According to DFT (LDA), a two-dimensional structure of tin telluride (Pnma, orthorhombic) (2-layer stack) has an ionization energy of 4.37 eV.

According to DFT (PBEsol), Sc2In3GaN6 (C2/m) has a lowest q = 0 optical phonon frequency ν_opt (minus sign if imaginary) of -102.9 cm-1.

At the DFT (PBEsol) level, a neutral N vacancy defect (Vac_{N}) (site 2 of 2) in In4N2PAs (P3m1, trigonal) (simulation box of 32 atoms) shows a D(E) averaged from about 0.4 eV below to about 0.4 eV above EF of 0.165 states/eV per atom.

According to DFT (r2SCAN), Cu4ScLa (P6/mmm, hexagonal) has a D(E) averaged from about 0.2 eV below to about 0.2 eV above EF of 0.688 states/eV per atom.

At the SCAN+rVV10 level, Cu2NaKTe2 (11-20) (P-3m1, trigonal) (4.4 Å slab) shows an electron affinity χ of 1.97 eV.

At the MACE-MPA-0 (machine-learned potential) level, lithium borocarbide (11-20) (P63/mmc, hexagonal) (8.2 Å slab) shows a surface formation energy of 2.73 J m-2.

According to HSEsol, F substituting for O (site 3 of 4) in CaZrTi2O7 (C2) (1 in 21) has a theoretical maximum gap around the Fermi energy of 3.661 eV, a theoretical ε(lowest unoccupied) − ε(highest occupied) of 1.888 eV, a net spin magnetisation per cell of 1 μB and a max. atomic spin moment ms of 0.672 μB.

According to DFT (r2SCAN), PdRbCsS2 (010) (Imm2, orthorhombic) (11.0 Å slab) has a surface formation energy of 0.52 J m-2.

According to hybrid DFT (HSE06), Cu2TlKCl4 (010) (I222, orthorhombic) (11.0 Å slab) has a theoretical Eg (direct) of 4.185 eV.

According to DFT (PBEsol), a (110)-oriented slab of CuAgScY (~10 Å thick) has a theoretical energy band gap of 0.00 eV.

According to DFT (PBEsol), AlAuTi (I4mm, tetragonal) has an average volume per atom of 15.9 Å³ per atom.

According to DFT (PBEsol), Ta on the Mo site (Ta_{Mo}) in molybdenum phosphide (P3m1, trigonal) (1/18 substitution) has a D(E) averaged from about 0.4 eV below to about 0.4 eV above EF of 0.412 states/eV per atom.

According to hybrid DFT (HSE06), the (001) surface of ScFe4P2 (P42/mnm) (3.5 Å film) has a net magnetic moment μ of 1.58 Bohr magnetons per atom.

According to MS-B86bl, NiIr (I41/amd, tetragonal) has a D(E) averaged from about 0.2 eV below to about 0.2 eV above EF of 1.044 states/eV per atom and an average vF of 3.512 10⁵ m/s.

According to DFT (r2SCAN), Sn8PdCuLa4 (Cm, monoclinic) has an average volume per atom of 27.2 Å³ per atom.

Experimentally, Ba2V2O7 (P-1) has a band gap of 3.09 eV (powder, UV-visible absorption edge). At the HSE12s level, Ba2V2O7 (C2/m) shows a theoretical energy band gap of 5.28 eV.

As measured, undoped Zn2PN3 (Cmc21) has a band gap of 3.8 eV (powder, 295 K, diffuse reflectance). At the DD-r2SCANH+SOC level, Sn on the Zn site (Sn_{Zn}) in Zn2PN3 (Cmc21, orthorhombic) (1/12 substitution) shows a theoretical maximum gap around the Fermi energy of 2.823 eV and a theoretical ε(lowest unoccupied) − ε(highest occupied) of 2.823 eV.

At the DFT (r2SCAN) level, a neutral P vacancy (next to 2 Sc and 4 Y) in Y4ScP5 (I4/m) (30-atom cell) shows a D(E) averaged from about 0.4 eV below to about 0.4 eV above EF of 0.215 states/eV per atom.

At the DFT (PBEsol) level, GaAg2SrS4 (100) (I-42m, tetragonal) (16.8 Å slab) (remark: doubtful: the cells may differ in a second way, such as a distortion that only some of them made, so their differences needn't come from the stated change) shows a D(E) averaged from about 0.2 eV below to about 0.2 eV above EF of 0.371 states/eV per atom.

At the SCAN level, neutral antisite Au on the Bi sublattice (Au_{Bi}) in Bi2AuPd3Sb6 (R-3, rhombohedral) (48-site supercell, all Δμ = 0 relative to the elemental phases) (remark: doubtful: it includes the strain energy of another functional's geometry) shows a defect formation enthalpy ΔHf of 0.75 eV.

According to hybrid DFT (HSE06), a neutral Ag vacancy defect (Vac_{Ag}) in Cu7Ag2 (P-31m, trigonal) (simulation box of 27 atoms) has a D(E) averaged from about 0.4 eV below to about 0.4 eV above EF of 0.236 states/eV per atom.

At the r2SCAN+rVV10 level, FeTaTi2 (110) (P4/mmm, tetragonal) (8.4 Å slab) shows a WF of 4.44 eV.

According to DFT (PBEsol), NiIrSrSb2 (P4/nmm, tetragonal) has a lowest q = 0 optical phonon frequency ν_opt (minus sign if imaginary) of -38.38 cm-1.

According to DFT (LDA), Au on the Cu site (Au_{Cu}) in SnCuCoSc (F-43m, cubic) (1/8 substitution) (remark: doubtful: it includes the strain energy of another functional's geometry) has a substitutional energy of -0.04 eV.